With rev-vdW-DF2, we obtain for a free-standing 2D crystal of Mo2ReS4Se2 (Cm) (1 monolayer) a work function φ of 4.25 eV.
With r²SCAN+SOC, we obtain for the BaCuPS4 (100) surface (I-4) (16.9-Å-thick slab) (remark: doubtful: it includes the strain energy of another functional's geometry) a γ_surf of 0.18 J/m².
With DFT (PBEsol), we obtain for Ga7AlSiAs7 (P1) (closely spaced dopants) (remark: doubtful) a defect–defect interaction energy (negative if attractive) of 0.004 eV.
With MACE-MPA-0 (machine-learned potential), we obtain for LaRhCuZn (R3m) a K0 of 67 GPa.
Calculations on CaY3Ni8 (Cm) with DFT-LDA yield an electronic DOS in a window of about ±0.4 eV centered on the Fermi energy of 0.791 states/eV per atom.
Calculations on Co2LiGe (P4/mmm) with PET-OMat-S (machine-learned potential) yield a cell volume per atom of 11.4 Å³ per atom. Experiment gives Co2LiGe (Fm-3m) a volume of 11.41 Å³/atom (diffraction).
Calculations on BiSbTe3 (P21/m) with HSE06@PBE yield a calculated Eg^dir of 0.608 eV.
With r²SCAN+D4, we obtain for a neutral antimony interstitial (Sb_i) in Ga6PSb5 (Pmm2) (24-atom supercell, referenced to the pure elements) (remark: doubtful) an E_form of 3.55 eV.
Calculations on the Hf5Rh4Cu (110) surface (P4/mmm) (6.9-Å-thick slab) with DFT (PBEsol) yield a γ_surf of 1.78 J/m².
With r²SCAN+rVV10, we obtain for the NiCuAl2 (110) surface (Fm-3m) (4.1-Å-thick slab) an electronic DOS in a window of about ±0.2 eV centered on the Fermi energy of 0.323 states/eV per atom.
Calculations on cadmium incorporated on the silver sublattice (Cd_Ag) (site 3 of 4) in Pd3Ag7 (P-1) (site fraction 1/21) with HSE06 hybrid DFT (remark: doubtful: it includes the strain energy of another functional's geometry) yield a substitution energy of -0.72 eV.
With vdW-DF-cx, we obtain for a free-standing 2D crystal of PtVMoSe6 (Cm) (1 monolayer) a work function φ of 5.50 eV.
Calculations on ordered Ta0.375Nb0.625Co (Cm) with DFT (PBEsol) yield a ΔEf of -0.21 eV atom⁻¹.
With OFR2, we obtain for FeNiRh4S8 (F-43m) an electronic DOS in a window of about ±0.4 eV centered on the Fermi energy of 0.576 states/eV per atom.
Calculations on ScSe (P6_3/mmc) with r2SCAN meta-GGA yield an a-axis lattice constant of 3.819 angstrom and a c of 12.91 angstrom.
With HSE12, we obtain for the Zn3Se2Te (010) surface (Cc) (6.1-Å-thick slab) (remark: doubtful: it includes the strain energy of another functional's geometry) a γ_surf of 0.34 J/m².
With r2SCAN meta-GGA, we obtain for the (001) surface of Sc2Zr2N3 (C2/m) (5.4 Å film) an average nearest-neighbor distance ⟨dNN⟩ of 2.158 angstrom, a slab thickness d between the centres of the outermost atoms of 3.740 angstrom and a shortest interatomic contact of 2.126 angstrom.
With optB88-vdW, we obtain for the WMo2Ge6 (010) surface (Immm) (12.3-Å-thick slab) (remark: doubtful: it includes the strain energy of another functional's geometry) a γ_surf of 1.35 J/m².
With r²SCAN+D3(BJ), we obtain for a neutral missing gallium atom (Va_Ga) in NbV2Ga2 (C2/m) (30 atoms per supercell) an electronic DOS in a window of about ±0.4 eV centered on the Fermi energy of 0.684 states/eV per atom.
Calculations on Mn2Rh3Sb (P-3m1) with DFT (PBEsol) yield an elastic stiffness c13 of 129.0 GPa, an elastic stiffness c33 of 333.8 GPa, an elastic stiffness c44 of 37.33 GPa, a highest spin moment of any atom of 3.804 μ_B, a ν_VRH of 0.415 and a vL (polycrystal) of 4.868 km/s.
Calculations on the BeGeSb2 (110) surface (I-42d) (4.1-Å-thick slab) with r2SCAN meta-GGA yield a calculated VBM–CBM gap of 0.62 eV.
Calculations on the RuNi2Cu (110) surface (P4/mmm) (5.4-Å-thick slab) with MACE-MPA-0 (machine-learned potential) yield a γ_surf of 2.14 J/m².
Calculations on phosphorus incorporated on the sulfur sublattice (P_S) in MgCdSTe (I2_12_12_1) (site fraction 1/8) with mBEEF (remark: doubtful: it includes the strain energy of another functional's geometry) yield a substitution energy of 2.84 eV.
With DFT-LDA, we obtain for the PdAu2 (11-20) surface (R-3m) (8.5-Å-thick slab) a work function φ of 5.21 eV.